Task: estimate the HISS result for MnZnSn in P4/nmm (on the lattice of MnZnGe).
Answer: net magnetic moment 1.3 μB/atom

Q: What does EAM (force field) give for NiAg in R-3m?
A: The volume is 14 Å³/atom.

Task: estimate the DFT (PBEsol) result for CoCuAl2 in Imm2.
Answer: lattice constant a 3.356 Å, lattice constant b 3.654 Å, lattice constant c 7.923 Å, density 6.030 g/cm³ and mean distance to the nearest neighbour 2.481 Å

Q: What does DFT (PBEsol) give for LiBaAs in P4/nmm (remark: doubtful: the gap is so narrow that the bands may be crossed or inverted)?
A: The calculated smallest direct gap is 0.098 eV.

Task: estimate the PET-OMAD-S (machine-learned potential) result for TaAl in P6_3/mmc (remark: without LO-TO splitting).
Answer: highest zone-center phonon frequency 354 cm-1

Task: estimate the SOGGA11 result for Rb2AuCuS2 in C2/m.
Answer: lowest optical phonon at the zone centre (negative if imaginary) 28.63 cm⁻¹

When unstrained MgTe (P63mc) is measured, the volume is 32.42 Å³/atom (diffraction).
Q: What does PBEsol+D3(BJ)-ATM give for MgTe in F-43m (uniaxial [001] strain of +1%)?
A: The volume is 32 Å³/atom.

Task: estimate the MS-B86bl result for HfMnAu4 in P4/mmm (under an applied pressure of 16 GPa).
Answer: net magnetic moment 0.7 μB/atom

Task: estimate the HSE06 hybrid DFT result for Ca7MgSi4 in P-43m.
Answer: formation energy -0.4 eV/atom

Q: What does EV93 give for CdY2SiO6 in R-3?
A: The mean electronic relative permittivity is 4.210, the long-wavelength refractive index (mean over directions) is 2.052 and the birefringence (extraordinary less ordinary index) is -0.107.

Q: What does HSE06 hybrid DFT give for InGaBi2 in Pmm2 (remark: doubtful)?
A: The mean Fermi velocity is 12.29 10⁵ m/s.

Task: estimate the rev-vdW-DF2 result for ScBa2TaO6 in Amm2 (remark: doubtful: it includes the strain energy of another functional's geometry).
Answer: formation energy -3.4 eV/atom